| Compound | Symmetry | Case | Theory | Remark | Result | experiment |
|---|---|---|---|---|---|---|
| post-perovskite MgGeO3 | - | Pb-on-Mg substitution, 1 out of 6 | r2SCAN | doubtful: it includes the strain energy of another functional's geometry | substitution energy E_sub 5.86 eV | - |
| Cu1 O1 | P4_2/mmc, No. 131 | - | SevenNet-l3i5 (machine-learned potential) | - | mean atomic volume 11.1 Å³ per atom | Cu1 O1 (C2/c): volume = 10.13 Å³/atom (diffraction) |
| Ba1 Mo2 O8 Tl2 | R-3m, No. 166 | - | r2SCAN | - | harmonic average of the effective mass of holes over crystal directions 1.112 m_0 | - |
| Co1 Hf1 Si1 | Pnma, No. 62 | Sc-on-Hf substitution, 1 out of 8 | r2SCAN | - | N(E) within ~0.4 eV of E_F 0.636 states/eV per atom | - |
| Ag1 Cu9 | Cmmm, No. 65 | neutral Cu monovacancy (site 3 of 5), 50-atom host supercell, Cu-rich regime | MACE-MPA-0 (machine-learned potential) | - | defect formation energy 0.93 eV | - |
| InGa3N2Sb2 | R3m | (11-20) surface, 3.8 Å film | PBEsol | - | electron affinity χ 3.79 eV | - |
| As5 In7 Sb3 Ti1 | Cm, No. 8 | intermediate pair configuration | HISS | - | calculated largest spacing between adjacent energy levels near the Fermi level 0.856 eV; calculated energy separation between the highest filled and lowest empty states 0.856 eV; total spin magnetic moment of the cell 2 μ_B; highest spin magnetic moment among all atomic sites 0.946 μ_B | - |
| Cl1 N1 Th1 | P4/nmm, No. 129 | (100) facet, 12.1 Å slab | r2SCAN | - | calculated E_g 2.93 eV | bulk Cl1 N1 Th1 (P4/nmm): band gap = 3.79 eV (UV-vis diffuse reflectance) |
| Pd4 S3 Se1 | P-1, No. 2 | - | PET-MAD-S 1.6 (machine-learned potential) | - | compression modulus 122 GPa | - |
| Rh4 Sb1 Zn3 | I4/mmm, No. 139 | neutral Zn-on-Sb antisite, pure-element reservoirs, 32-atom supercell | optB88-vdW | doubtful: it includes the strain energy of another functional's geometry | defect formation energy -0.32 eV | - |
| O7 P1 V3 | R3m, No. 160 | (11-20) facet, 4.0 Å slab | HSE06 | - | surface energy γ 1.68 J/m2 | - |
| Ca1 Rh2 Si2 | I4/mmm, No. 139 | - | HSE06 | - | N(E) within ~0.4 eV of E_F 0.249 states/eV per atom | - |
| Br3 Fr1 Mn1 | P6_3/mmc, No. 194 | neutral Br monovacancy, 30-atom simulation cell | PBEsol | not the ground state | calculated largest spacing between adjacent energy levels near the Fermi level 0.829 eV; calculated energy separation between the highest filled and lowest empty states 0.045 eV | - |
| B2 Ir1 | Pmmn, No. 59 | (100) facet, 7.8 Å slab | WC | doubtful: it includes the strain energy of another functional's geometry | surface energy γ 2.06 J/m2 | - |
| Al1 Bi1 Ca2 O6 | P2_1/c, No. 14 | - | MACE-MPA-0+D3(BJ) (machine-learned potential) | without LO-TO splitting | highest optical phonon frequency at Γ 643 1/cm | - |
| Al1 Y2 | Pnma, No. 62 | - | r2SCAN | - | lattice parameter along the a axis 6.624 Å; lattice parameter b 5.108 Å; unit-cell parameter c 9.481 Å; ρ_calc 4.240 g/cm3; avg. NN distance r_NN 3.096 Å; smallest interatomic separation 3.065 Å | a = 6.642, b = 5.084, c = 9.469 Å (on the paper's own axes), density = 4.344 g/cm³ (X-ray density) |
| Ag3 Au8 Ga2 | Cmmm, No. 65 | (110) facet, 20.9 Å slab | HSE06 | doubtful: it includes the strain energy of another functional's geometry | surface energy γ 0.68 J/m2 | - |
| Mg9Si5 | P63/m | Sb substituting for Mg (11-fold site), 1 in 18 | PBEsol | - | N(E) within ~0.4 eV of E_F 0.202 states/eV per atom | - |
| Ti4Rh5Cu | P4/mmm | neutral Cu vacancy, 40-atom cell, from the pure elements | r2SCAN+SOC | doubtful: it includes the strain energy of another functional's geometry | defect formation energy 0.97 eV | - |
| Al1 Cu1 Pt2 | Pmmm, No. 47 | neutral Pt monovacancy, pure-element reservoirs, 32-atom supercell | r2SCAN | - | defect formation energy 2.00 eV | - |
| Al2 Ga2 In1 P5 | Cm, No. 8 | (010) facet, 5.9 Å slab | HSE06 | - | ionization potential 5.98 eV | - |
| C1 Hf4 N4 Zr1 | I4mm, No. 107 | S-on-N substitution (site 1 of 4), 1 out of 20 | r2SCAN+D3(BJ)-ATM | doubtful: it includes the strain energy of another functional's geometry | substitution energy E_sub 2.53 eV | - |
| C3 N2 Zr6 | C2/m, No. 12 | (110) facet, 14.1 Å slab | r2SCAN+D3(BJ) | - | N(E) within ~0.2 eV of E_F 0.396 states/eV per atom | - |
| Mo6Ag | Fmmm | (010) surface, 11.0 Å film | r2SCAN | - | N(E) within ~0.2 eV of E_F 0.689 states/eV per atom | - |
| C1 Mo1 N4 Nb4 | P3m1, No. 156 | - | r2SCAN | - | N(E) within ~0.4 eV of E_F 0.168 states/eV per atom | - |
| Al2 In1 N6 Sc3 | C2/m, No. 12 | neutral N monovacancy (next to 3 Al and 3 Sc), 36-atom simulation cell | HSE06 | - | calculated largest spacing between adjacent energy levels near the Fermi level 1.279 eV; calculated energy separation between the highest filled and lowest empty states 0.000 eV | - |
| Hf1 O12 W4 | I4/mmm, No. 139 | Mo-on-W substitution, 1 out of 16 | PBEsol | - | substitution energy E_sub 0.24 eV | - |
| Ba3MgAg2 | P4/mmm | (110) surface, 11.4 Å film | MS-B86bl | - | N(E) within ~0.2 eV of E_F 1.104 states/eV per atom | - |
| B19 TiPd | Pmma, No. 51 | - | PET-OMat-S (machine-learned potential) | - | ΔE_f -0.55 eV per atom | - |
| YSc4AlN6 | Cm | neutral Y-on-Sc antisite (site 2 of 4), 24-atom cell | optB86b-vdW | - | calculated largest spacing between adjacent energy levels near the Fermi level 0.222 eV; calculated energy separation between the highest filled and lowest empty states 0.222 eV | - |
| β-Ti3Au | Pm-3n | Hf substituting for Ti, 1 in 24 | r2SCAN+rVV10 | - | N(E) within ~0.4 eV of E_F 0.983 states/eV per atom | - |
| NiCu3 | I4/mmm | (100) surface, 8.9 Å film | MEAM (force field) | - | surface energy γ 1.46 J/m2 | - |